Simulation summary

Au1 I3 Rb1 [#12] | revTPSS | computed band gap 0.77 eV [experiment: band gap = 1.11 eV (distorted double perovskite, monoclinic, powder absorption spectroscopy)]
ordered In0.5Ga0.5Se [#160], free-standing 2D crystal, 1 layer | DFT-LDA | computed band gap 1.45 eV
ordered Ge0.5Si0.5O2 [#65], (010)-oriented surface, 15.3 Å film | DFT (PBEsol) | computed band gap 2.17 eV
Al1 As1 [#36] | DFT (PBEsol) | computed band gap 1.62 eV [experiment: Al1 As1 (phase not stated): band gap = 2.24 eV (4.2 K, indirect)]
Ag3 Pt1 [#221], (111)-oriented surface, 6.9 Å film | DFT (PBE) | computed band gap 0.00 eV
Bi3 Sb1 Te6 [#6], free-standing 2D crystal, 1 layer | DFT-LDA | computed band gap 0.79 eV
Al1 In1 O14 Sc2 Si4 [#5] | MS2 | computed band gap 4.41 eV
KF [Fm-3m] | HSE06@PBE | computed band gap 8.44 eV [experiment: optical gap = 9.8 eV (lowest absorption peak)]
MnP-type PdSi, (001)-oriented surface, 6.1 Å film | DFT-LDA | computed band gap 0.00 eV [experiment: bulk PdSi (B31, Pnma): band gap = 0 eV (a metal, no gap)]
Cd1 Mg3 O6 Zn2 [#6] | SCAN | computed band gap 1.60 eV
MgO [Fm-3m] | revPBE | computed band gap 4.40 eV [experiment: band gap = 7.8 eV (magnesia)]
Al4 As2 N1 Sb1 [#25] | hybrid DFT (HSE06) | computed band gap 0.38 eV